Computed values

Compound; Symmetry; System; Theory; Remark; Result; observed
Sn4S5Se2Te; Cm; -; r2SCAN; -; heat of formation -0.4 eV atom⁻¹; -
ZrMoSe2Te2; P3m1; -; PBE+D3(BJ); -; DOS within ~0.2 eV of EF 0.460 states/eV per atom; -
InWO3; Pm-3m; -; PBE+rVV10L; -; theoretical bandgap 0.0 eV; -
Sc2Cr5C4; Pbam; -; PBE; -; volume 10 Å³/atom; -
NaCl-type silver fluoride; -; uniaxial strain ∥ [001]: +2.4%, transverse dimensions constant; optB88-vdW; "doubtful; without LO-TO splitting"; highest-frequency Γ mode without LO–TO splitting 165 cm⁻¹; unstrained AgF (NaCl structure, Fm-3m): zone-centre TO phonon = 5.1 THz
GeSSe; -; nanosheet; PBE; without LO-TO splitting; highest-frequency Γ mode without LO–TO splitting 351 cm⁻¹; -
δ-niobium nitride; -; -; PBEsol; -; "elastic stiffness coefficient c44 86.37 GPa; νH 0.309; longitudinal sound speed in the polycrystalline material 7.932 km/s; transverse elastic wave velocity in the polycrystal 4.170 km/s; Debye temperature from elastic constants 635.2 K"; "C44 = 117 GPa (295 K, neutron scattering), Poisson's ratio = 0.26 (sound velocity), Debye temperature = 363 K (calorimetric, heat capacity); NbN (hexagonal epsilon-NbN, P63/mmc): longitudinal speed of sound = 8.77 km/s (ceramic, 300 K, ultrasonic interferometry), transverse speed of sound = 4.91 km/s (ceramic, 300 K, ultrasonic interferometry)"
Cd5ZnO6; P-3m1; ε_biax = +1.5% in the (0001) plane; PBEsol; -; volume 13 Å³/atom; -
TiSiC2; P3m1; P3m1 order with 38% unlike pairs; rev-vdW-DF2; doubtful: it includes the strain energy of another functional's geometry; heat of formation -0.2 eV atom⁻¹; -
TiVO4; Pmn21; using the TiMnO4 cell parameters; PBEsol; -; net magnetic moment μ 0.2 μB per atom; -
VFe2Sn; Fm-3m; -; r2SCAN; "not the ground state; doubtful"; net magnetic moment μ 0.8 μB per atom; -
Ga2AlB3N6; P3m1; -; r2SCAN+D3(BJ); -; DOS within ~0.4 eV of EF 0.256 states/eV per atom; -
Cd2SnGeO6; R3; using the Zn2SnGeO6 cell parameters; PBE; -; static dielectric constant ε0 21; -
cubic CsO4Cl; -; ε_biax = +1.2% in the (111) plane; revPBE; -; lowest zone-center optical phonon frequency (negative if imaginary) 22.10 cm⁻¹; -
rhombohedral lithium niobate; R3c; -; PBEsol; -; volume 11 Å³/atom; volume = 10.62 Å³/atom (diffraction)
NiCoC2O6; R-3; -; LDA; doubtful; spin polarization ratio near the Fermi energy -73.58 %; -
Al6PAs5; Pm; ε_biax = -4.5% in the (001) plane; PBE; -; theoretical direct band gap 0.970 eV; -
ordered Al1.5Ga0.5O3; Cm; biaxially strained by +4.5% in the (010) plane, cell otherwise fixed; HSE06@PBE; -; theoretical direct band gap 4.892 eV; Al1.5Ga0.5O3 (alloy, R-3c): band gap = 7.88 eV (film, XPS energy-loss onset)
ordered MoSe1.75S0.25; -; nanosheet, -1% in-plane biaxial strain; CHGNet 0.3.0 (machine-learned potential); -; "elastic strain energy 3.105 meV per atom; average in-plane stress (tensile positive) -1.530 N/m"; -
TiSn2S3Se3; -; sheet, -1% uniaxial strain along a shortest lattice vector; HSE06; -; theoretical bandgap 0.8 eV; -
W2SnMoSe4Te4; Cm; ε_biax = -1% in the (100) plane; rev-vdW-DF2; -; "longest Mo bond length in the first coordination shell 2.944 Å; strain component in the direction normal to (100) 0.719 %"; -
Fe5Co2; Fmmm; biaxially strained by +2.4% in the (001) plane, cell otherwise fixed; PBEsol; doubtful; "DOS within ~0.2 eV of EF 0.734 states/eV per atom; elastic strain energy 15.93 meV per atom"; -
α-cesium chloride; -; -; r2SCAN; -; volume 35 Å³/atom; volume = 35.04 Å³/atom (diffraction)
NbHf3O8; P2/m; -; PET-OMat-S (machine-learned potential); -; volume 13 Å³/atom; -
LuCoFeO4; R3m; -; PET-OMat-S (machine-learned potential); -; elastic stiffness coefficient c44 60.10 GPa; -
Nb2WMoS8; P-6m2; -; rev-vdW-DF2; -; heat of formation -1.1 eV atom⁻¹; -
InGaAl2P4; P3m1; -1.5% biaxial strain in the (0001) plane; PET-OMat-S (machine-learned potential); -; volume 22 Å³/atom; -
rock-salt lithium fluoride; -; -; PBE; -; theoretical direct band gap 8.823 eV; band gap = 13.6 eV (direct)
Sr2ZrPbO6; P4/mmm; -; r2SCAN; doubtful: it includes the strain energy of another functional's geometry; heat of formation -2.7 eV atom⁻¹; -
Y2Te2S; -; sheet; PBE; -; ionization potential 5.7 eV; -
ordered Mg0.5Zn0.5O; P3m1; ε_biax = +1% in the (0001) plane; r2SCAN; -; theoretical bandgap 2.2 eV; Mg0.5Zn0.5O (alloy, P63mc): band gap = 4.5 eV (film)
WSSe; P-3m1; shear strain of +1.5% between the [1-100] and [11-20] directions; GW (G0W0 from PBE); -; theoretical direct band gap 2.173 eV; WSSe (alloy, P63/mmc): optical gap = 1.77 eV (1 layer, micro-photoluminescence peak)